Experiment gives unstrained Mn2CoSn (F-43m) a saturation moment per atom of 0.745 μB (polycrystal, 5 K, SQUID). When Mn2CoSn in F-43m (-1.2% uniaxial strain along [111]) is calculated with revTPSS, the magnetic moment is 2.06 μB/atom.

When Y3GaN in Pm-3m is calculated with DFT-r2SCAN, the volume per atom is 21.3 A^3/atom.

When NiW3B4 in Cm is calculated with DFT-PBEsol, the average DOS within approximately ±0.2 eV of the Fermi level is 0.388 states/eV per atom.

Experimentally, Ti3Hg (Pm-3n) has a volume of 17.44 Å³/atom (diffraction). When Cr3Si-type Ti3Hg is calculated with DFT-r2SCAN, the volume per atom is 17.4 A^3/atom.